Calculated properties

TiLi (P4/nmm); DFT (PBEsol); calculated bandgap: 0.00 eV
hcp Mg (P63/mmc), +1% biaxial strain in the (0001) plane; EAM (force field); atomic volume: 23.1 Å³ per atom [lab value: unstrained Mg (P63/mmc): volume 23.79 Å³/atom (diffraction)]
Co<sub>3</sub>Ga<sub>6</sub>Ni<sub>2</sub>Rh (I4/mmm, tetragonal), -3% biaxial strain in the (110) plane; SevenNet-0 (machine-learned potential); atomic volume: 12.4 Å³ per atom
In4Ga2Sb3As3 (P-4m2); PET-MAD-S 1.6 (machine-learned potential); bulk modulus B: 51 GPa
cobalt metaborate (CoB<sub>2</sub>O<sub>4</sub>) (C2/c, monoclinic), spins 90° spiral; DFT-LDA; net magnetic moment μ: 0.00 μ_B/atom
CoV (Pm-3m, cubic), +0.5% uniaxial strain along [110]; DFT (PBEsol); net magnetic moment μ: 0.91 μ_B/atom
NaBrI6 (R-3m); hybrid DFT (HSE06); conduction-band effective mass: 0.21 mₑ
Co<sub>3</sub>Mn<sub>2</sub>Ni<sub>5</sub> (P4/mmm, tetragonal), on the lattice of Mn2Pt3Ni5; optPBE-vdW; calculated bandgap: 0.00 eV